Simulation summary

Crystal  Space group  experimental value  Theory  Result
K$_2$BaMo$_2$O$_8$  R$\bar{3}$m, #166  -  r2SCAN  computed smallest valence-to-conduction band separation at the same k-point 5.03 eV
Na2PdCl5  C2/m  -  r2SCAN+rVV10  crystallographic density D$_x$ 2.76 g/cm³; crystal binding energy relative to isolated atoms 3.04 eV/atom; DOS at the Fermi level 0.07 per eV per atom
CaBeSi  P$\bar{6}$m2, #187  -  r2SCAN  crystallographic density D$_x$ 2.24 g/cm³; DOS at the Fermi level 0.35 per eV per atom
Hf$_2$Ta$_5$Pd  P4/mmm, #123  -  isotropic Eliashberg theory in PBEsol  superconducting transition temperature from isotropic Eliashberg theory 4.4 K
Ga$_2$TeS$_2$  I4$_1$md, #109  -  r2SCAN+rVV10  net magnetization 0.00 μB/atom
AgHg$_3$SbO$_6$  R$\bar{3}$c, #167  volume = 15.32 Å³/atom (293 K, diffraction)  r2SCAN  V/N 15.4 Å3/atom
GeS  R3m, #160  GeS (Pnma): cohesive energy = 3.71 eV per atom (heats of formation); GeS (amorphous): density = 3.31 g/cm³  r2SCAN  crystallographic density D$_x$ 3.33 g/cm³; ΔE vs. competing phases 97 meV atom⁻¹; crystal binding energy relative to isolated atoms 3.62 eV/atom
CoSc(BO3)2  R32  -  HSE06  computed smallest valence-to-conduction band separation at the same k-point 3.99 eV
Heusler LuPt$_2$In  -  -  r2SCAN  V/N 18.6 Å3/atom
ordered Ge$_{0.2}$Si$_{0.8}$C  I$\bar{4}$, #82  -  r2SCAN  crystallographic density D$_x$ 3.83 g/cm³; ΔE vs. competing phases 75 meV atom⁻¹; crystal binding energy relative to isolated atoms 6.23 eV/atom
Ca$_4$SbAsO  I4mm, #107  -  r2SCAN  crystallographic density D$_x$ 3.64 g/cm³; ΔE vs. competing phases 1 meV atom⁻¹; crystal binding energy relative to isolated atoms 4.28 eV/atom
BaAcTl$_2$  P4/mmm, #123  -  r2SCAN  computed E$_{gap}$ 0.00 eV
Ca$_3$Au$_4$Zn$_2$Ga$_5$  Immm, #71  -  a learned potential, quasi-harmonic to first order, on a structure that the potential relaxed and DFT didn't  direction-averaged linear CTE at 300 K (MLIP) 16.8 ppm/K; average Grüneisen parameter at 300 K from a machine-learning potential 1.86; α$_V$ K$_T$ (300 K, ML potential) 3.88 MPa/K; α$_a$(300 K) from a machine-learned interatomic potential 15.6 ppm/K; coefficient of thermal expansion in the b direction at 300 K calculated with a machine learning interatomic potential 4.5 ppm/K; thermal expansion coefficient along the c axis at 300 K from a machine-learned potential 30.2 ppm/K
Tl$_2$Te$_2$Br  Immm, #71  -  r2SCAN+rVV10  computed E$_{gap}$ 0.00 eV
Ag$_2$GeS$_3$  Cmc2$_1$, #36  volume = 22.06 Å³/atom (diffraction)  r2SCAN  V/N 22.4 Å3/atom
Y$_2$Nb$_3$Ge$_4$  P2$_1$/c, #14  -  a learned potential, Reuss's bound at 300 K, on a structure that the potential relaxed and DFT didn't  Reuss-averaged bulk modulus B$_R$ at 300 K (ML potential) 135.8 GPa
2H-LiTaS$_2$  -  -  r2SCAN  formation enthalpy -1.41 eV/atom
Zn2H3(BF4)  Cm  -  DD-RSH-CAM with spin-orbit coupling  computed E$_g$^dir − E$_g$ (DD-RSH-CAM) 0.25 eV
Lu$_3$Ru$_3$GeAs$_2$  P$\bar{6}$, #174  -  r2SCAN  formation enthalpy -0.94 eV/atom
MgGeAs  Cmcm, #63  -  r2SCAN  crystallographic density D$_x$ 4.19 g/cm³; ΔE vs. competing phases 338 meV atom⁻¹; crystal binding energy relative to isolated atoms 2.94 eV/atom; DOS at the Fermi level 0.21 per eV per atom
Li$_2$MgPb  Fm$\bar{3}$m, #225  -  r2SCAN  crystallographic density D$_x$ 5.26 g/cm³; ΔE vs. competing phases 34 meV atom⁻¹; crystal binding energy relative to isolated atoms 2.23 eV/atom; DOS at the Fermi level 0.22 per eV per atom
Hg$_3$Ta$_2$O$_2$F$_8$  P$\bar{1}$, #2  -  r2SCAN+rVV10 with independent particles and HSE06's gap, at 589 nm  birefringence at 589 nm (if below the direct band gap) 1.779; refractive index at 589 nm (for photon energies below the direct gap) 2.59
rock-salt SnAs  Fm-3m  -  r2SCAN  electrical resistivity of a square nanowire 8 nm wide at 300 K (r2SCAN) 15.9 μΩ cm
BaAu$_2$Si$_2$  I4/mmm, #139  -  r2SCAN  V/N 22.1 Å3/atom